PtCuAl₂ (space group Cmme)
functional: r2SCAN+SOC
DOS within ~0.2 eV of EF: 0.205 states/eV per atom

KCl₂F (space group P4/mmm)
functional: DFT (r2SCAN)
E_form: -1.53 eV/atom

Ba₄AsBr₂Cl₃ (space group Imm2)
functional: optB86b-vdW
me*: 0.50 m_e

Sr3CuAg2As3 (space group R32)
functional: DFT-PBEsol
minimum optical phonon frequency ω_min at the Γ point (imaginary modes negative): 69.39 1/cm

Sn8GeSi (space group I-4)
functional: DFT-PBEsol
aggregate compressional wave velocity VP: 3.860 km/s
isotropic aggregate VS: 2.181 km/s
Debye temperature from elastic constants: 227.8 K

stannite Cu₂HgSnS₄, -2% [110] uniaxial strain
functional: DFT-PBEsol
ΔE vs. the undeformed cell: 1.926 meV/atom
uniaxial tensile stress (negative in compression): -1.468 GPa

TiCu₂Ga (space group Fm-3m)
functional: SCAN
DOS within ~0.2 eV of EF: 0.375 states/eV per atom
Fermi velocity averaged over the Fermi surface: 5.565 10⁵ m/s

rutile SnO2 (space group P42/mnm), -2.4% biaxial strain in the (100) plane
functional: PET-OMat-S+D3(BJ) (machine-learned potential)
ΔE vs. the undeformed cell: 11.66 meV/atom
average in-plane normal stress (+ tensile, − compressive): -6.717 GPa

Hf₄CN₂ (space group I-4m2)
functional: PET-MAD-S 1.6 (machine-learned potential)
minimum optical phonon frequency ω_min at the Γ point (imaginary modes negative): 127.2 1/cm

Fe₃Ti₂Si (space group P-3m1)
functional: DFT (r2SCAN)
E_form: -0.42 eV/atom
measured: Fe3Ti2Si (alloy, P63/mmc): formation enthalpy -335.4 kJ/mol, or -0.5794 eV/atom (isoperibolic calorimetry)

Fe₂PdPtNi₄B₄ (space group Amm2)
functional: optB88-vdW
remark: doubtful: it includes the strain energy of another functional's geometry
E_form: -0.11 eV/atom

MgZnCuInS₄ (space group I-4)
functional: DFT (r2SCAN)
me*: 0.20 m_e

TiAgCu₂ (space group Fm-3m)
functional: PET-OMAD-S (machine-learned potential)
V/N: 13.7 Å^3/atom

V₃Al₄ (space group Immm)
functional: r2SCAN+D3(BJ)-ATM
calculated E_gap: 0.00 eV

BaLaS₂F (space group P4/nmm), +1% (100) biaxial strain, out-of-plane dimension fixed
functional: revPBE0
minimum optical phonon frequency ω_min at the Γ point (imaginary modes negative): 19.42 1/cm

Mo₃Cr₅ (space group P4/mmm)
functional: hybrid DFT (HSE06)
calculated E_gap: 0.00 eV

Lu₃ZrO (space group Pm-3m)
functional: DFT-PBEsol
compression modulus: 89 GPa

K₂PdS₂ (space group Cmc2₁)
functional: SevenNet-0 (machine-learned potential)
remark: without LO-TO splitting
top zone-centre optical mode: 294 1/cm

Zn4Hf3SnO12 (space group P-1)
functional: MACE-MPA-0 (machine-learned potential)
compression modulus: 173 GPa

MgHgZn₃S₃Te₂ (space group Cm)
functional: hybrid DFT (HSE06)
V/N: 25.0 Å^3/atom

Sr₂AuAs (space group R3m)
functional: PBEsol+D3(BJ)
remark: without LO-TO splitting
top zone-centre optical mode: 165 1/cm

AgAlSe₂ (space group P3m1), cell parameters taken from AgAlS₂
functional: DFT (r2SCAN)
minimum optical phonon frequency ω_min at the Γ point (imaginary modes negative): 60.98 1/cm
⟨ε∞⟩: 8.367
zero-frequency electronic refractive index (directional average): 2.893
Δn (ne − no): 0.135
measured: unstrained AgAlSe2 (chalcopyrite, I-42d): refractive index 2.47

HfTa₂Ru₃ (space group P4/mmm)
functional: DFT (LDA)
DOS within ~0.2 eV of EF: 1.121 states/eV per atom

K₂PtCl₄ (space group P4/mmm)
functional: DFT (r2SCAN)
calculated E_gap: 2.08 eV

Ba2PtSi (space group R3m)
functional: DFT-PBEsol
remark: without LO-TO splitting
top zone-centre optical mode: 277 1/cm

Ta₃W (space group Immm)
functional: HSEsol+SOC
DOS within ~0.2 eV of EF: 0.747 states/eV per atom
Fermi velocity averaged over the Fermi surface: 5.598 10⁵ m/s

LaAuZnGa₂ (space group I-4m2)
functional: DFT (LDA)
calculated E_gap: 0.00 eV

Na2Be2PAs (space group P-6m2)
functional: PET-OMat-S (machine-learned potential)
E_form: -0.43 eV/atom

RbGaH₄ (space group F-43m)
functional: DFT (r2SCAN)
density: 2.458 g/cc
mean nearest-neighbour distance: 1.841 Å
lattice parameter a: 7.549 Å
average distance from the Rb site to its 12 nearest neighbors: 3.139 Å

Mg₅Se₂Te₃ (space group I-4m2), +0.8% [001] uniaxial strain
functional: DFT (r2SCAN)
remark: without LO-TO splitting
top zone-centre optical mode: 304 1/cm

Au₅Cd (space group P-62m)
functional: DFT (LDA)
V/N: 17.0 Å^3/atom

BaCu₂P₂ (space group I4/mmm)
functional: DFT (r2SCAN)
ρ0λ along c: 21.62 10⁻¹⁶ Ω m²